First-principles data

HSE06@PBE gives Al5GaN6 (P31m) (ε_[0001] = -1.5%, uniaxial) a calculated band-gap energy of 5.1 eV. r2SCAN+rVV10 gives L12 Ni3Fe a magnetic moment per atom of 1.3 μB/atom. As measured, Ni3Fe (Pm-3m) has a saturation moment per atom of 1.22 μB (single crystal, 300 K, atomically ordered, volume magnetization). LAK gives Mg7Li (P-6m2) a N(E) within ~0.2 eV of EF of 0.325 states/eV per atom. r2SCAN+SOC gives Ti3Nb3Al2C4 (P3m1) (remark: doubtful: it includes the strain energy of another functional's geometry) an enthalpy of formation of -0.8 eV/atom. PBE predicts that GeSi2N4 (P2_1/m) has a hole effective mass (harmonic mean over directions) of 1.162 m₀. PBEsol gives a 2D sheet of Sn3Se5S (+3% in-plane biaxial strain) a mean distance to the closest neighbouring atom of 2.685 angstrom, a thickness d from the bottommost to the topmost atom of 3.114 angstrom, a shortest Sn nearest-neighbour distance of 2.624 angstrom and a largest Sn–ligand distance in the first coordination shell of 2.747 angstrom. LDA predicts that CaPbTi2O6 (P4/mmm) (at 4 GPa) has an atomic volume of 11 Å^3/atom. PBEsol gives GaSb (R-3m) (at p = 2 GPa) a calculated band-gap energy of 0.0 eV. In the lab, GaSb (F-43m) at ambient pressure shows a band gap of 0.8 eV (80 K, optical absorption edge). r2SCAN gives Ta3Nb2C5 (C2/m) a calculated band-gap energy of 0.0 eV. LDA gives Hf3SSe5 (R3) a hole effective mass (harmonic mean over directions) of 0.251 m₀. PBEsol predicts that IrRhCo2 (P3m1) has an enthalpy of formation of 0.1 eV/atom. PBE predicts that MgMn2NiB2 (P6_422) has a magnetic moment per atom of 0.8 μB/atom.